PBEsol gives zinc metavanadate (ZnV<sub>2</sub>O<sub>6</sub>) (C2) ((100)-plane biaxial strain: -0.75%) a static relative permittivity of 12.9. As measured, unstrained ZnV2O6 (C2/m) has a static permittivity of 14.6 (polycrystal, microwave dielectric measurement).
r2SCAN gives BaSrB2S5 (P1) a static relative permittivity of 7.9.
PBEsol gives orthorhombic ZnGeN2 (Pna21) (-1% uniaxial strain along [100]) a static relative permittivity of 10.5.
r2SCAN predicts that B-type Sc2O3 (C2/m) (-0.75% uniaxial strain along [001]) has a static relative permittivity of 23.0. Measurements on unstrained Sc2O3 (bixbyite, Ia-3) find a static permittivity of 14.
PBEsol predicts that FrAu2CuSe2 (C2/m) (+2% uniaxial strain along [010], other dimensions held) has a static relative permittivity of 8.9.
r2SCAN gives Au<sub>3</sub>K<sub>2</sub>RbCs<sub>3</sub>Cl<sub>3</sub> (Cm) a static relative permittivity of 5.8.
r2SCAN predicts that PtCs<sub>2</sub>F<sub>2</sub>Br<sub>2</sub> (Pmm2) has a static relative permittivity of 5.6.
LDA gives AsSCl (P6<sub>3</sub>mc) a static relative permittivity of 36.9.
PBEsol gives AlGa<sub>3</sub>P<sub>4</sub> (I-42m) a static relative permittivity of 12.1.
PBEsol predicts that AgCuFr<sub>2</sub>O<sub>4</sub> (Amm2) (remark: doubtful) has a static relative permittivity of 7.7.
PBEsol predicts that LiLa2AuO2Se2 (P-4m2) (+2.4% biaxial strain in the (001) plane, other dimensions held) (remark: doubtful) has a static relative permittivity of 28.1.
PBEsol gives LaCN<sub>2</sub>Br (P2<sub>1</sub>/m) (in the LaCN<sub>2</sub>Cl lattice) a static relative permittivity of 12.7.
r2SCAN gives bismuth telluride (Bi<sub>2</sub>Te<sub>3</sub>) (R-3c) (remark: doubtful) a static relative permittivity of 118.3. In the lab, Bi2Te3 (R-3m) shows a static permittivity of 75 (along c).
r2SCAN gives yttrium niobate (YNbO<sub>4</sub>) (I4<sub>1</sub>/amd) (in the YVO<sub>4</sub> lattice) a static relative permittivity of 9.7.
PBEsol gives Li3SbS4 (P-43m) (+1% biaxial strain in the (001) plane) (remark: doubtful) a static relative permittivity of 7.1.
PBEsol gives Ga<sub>4</sub>Pb<sub>3</sub>MgO<sub>10</sub> (P1) a static relative permittivity of 15.6.
PBEsol gives CdZnGeSe4 (I-4) (-2.4% uniaxial strain along [100]) (remark: doubtful) a static relative permittivity of 11.8.
r2SCAN gives InTlK<sub>2</sub>Cl<sub>8</sub> (I-4) (at p = 3 GPa) a static relative permittivity of 8.6.
PBEsol predicts that Rb<sub>2</sub>SCl<sub>6</sub> (Fm-3m) (+1% strain along the [111] axis, no transverse cell relaxation) has a static relative permittivity of 8.5.
PBEsol gives Rb2LaBiTe4 (P2/m) a static relative permittivity of 20.6.
r2SCAN gives SrBaS2O8 (R-3) (with the lattice vectors of BaSrSe2O8) a static relative permittivity of 10.5.
r2SCAN gives silica (SiO<sub>2</sub>) (I-42d) (under uniaxial strain of +3% in the [110] direction) a static relative permittivity of 3.7. As measured, unstrained SiO2 (amorphous, fused quartz) has a static permittivity of 3.9 (at 1 MHz).
PBEsol gives GaRhTiMg (F-43m) a static relative permittivity of 39.7.
r2SCAN+D4 gives Zn<sub>2</sub>MgF<sub>6</sub> (P-31m) a static relative permittivity of 6.7.
r2SCAN gives TeS (P1) (remark: doubtful: it relaxed to a cell whose proportions differ from the given one's by over 8%) a static relative permittivity of 11.6.
r2SCAN+D3(BJ) gives cotunnite-type zirconia (Pnma) a static relative permittivity of 26.7. Experiment gives ZrO2 (phase not stated) a static permittivity of 25.
PBEsol predicts that ZnAl2Se2S2 (P2) has a static relative permittivity of 9.0.
PBEsol gives Ag<sub>3</sub>K<sub>3</sub>As<sub>2</sub> (R-3m) (remark: doubtful) a static relative permittivity of 14.0.
r2SCAN predicts that AlLaSe<sub>2</sub> (P2<sub>1</sub>/m) has a static relative permittivity of 32.3.
r2SCAN+D3(BJ) gives potassium niobate (KNbO<sub>3</sub>) (R-3) a static relative permittivity of 11.3. When KNbO3 (Amm2) is measured, the static permittivity is 1000 (component relevant to r42).
PBEsol gives HgCa<sub>3</sub>F<sub>8</sub> (Pm-3m) a static relative permittivity of 8.6.
PBEsol predicts that Zn<sub>3</sub>MgS<sub>2</sub>Te<sub>2</sub> (C2) has a static relative permittivity of 10.0.